First-principles data

Crystal & Symmetry & System & Functional & Result & measured \\
\hline
CMn3Zn & Pm-3m & under biaxial strain of +1.2% in the (110) plane & DFT (r2SCAN) & DOS near EF (about ±0.2 eV) 0.382 states/eV per atom; spin polarisation near the Fermi level -12.49 %; maximum local spin moment 3.259 μ_B; strain energy 3.238 meV/atom; average in-plane stress (tensile positive) 3.223 GPa & unstrained CMn3Zn (Pm-3m): ordered moment = 1.3 μB (powder, for Mn, 295 K, neutron diffraction) \\
RuTiAl & I4mm & +2.25% shear strain between [110] and [001] & LAK & DOS near EF (about ±0.2 eV) 0.369 states/eV per atom; mean Fermi speed 2.817 10⁵ m/s; spin polarisation near the Fermi level 29.99 %; maximum local spin moment 0.630 μ_B & - \\